First-principles data

B2 YIr (Pm-3m) by revPBE+D3 → magnetic moment 0.00 Bohr magnetons per atom
N1 U1 (Fm-3m) by r²SCANh (remark: in its own antiferromagnetic order) → magnetic moment 0.00 Bohr magnetons per atom
monoclinic W18O49 by r²SCAN+D4 → magnetic moment 0.00 Bohr magnetons per atom
Na1 S2 Yb1 (R-3m) by vdW-DF-cx (remark: in its own antiferromagnetic order) → magnetic moment 0.00 Bohr magnetons per atom [lab value: saturation moment per atom = 0.4 μB (in a saturating field, in the basal plane, high-field magnetization)]
rutile CoF2 by rVV10 (remark: in its own antiferromagnetic order) → magnetic moment 0.00 Bohr magnetons per atom
Co2 Ge1 Mn1 (Fm-3m) by optB86b-vdW → magnetic moment 1.25 Bohr magnetons per atom [lab value: saturation moment per atom = 1.21 μB (L2_1)]
hexagonal Fe2P by rVV10 → magnetic moment 0.97 Bohr magnetons per atom [lab value: saturation moment per atom = 0.9567 μB (hexagonal Fe2P type, magnetisation)]
C15 ZrCr2 (Fd-3m) by r²SCANh → magnetic moment 0.04 Bohr magnetons per atom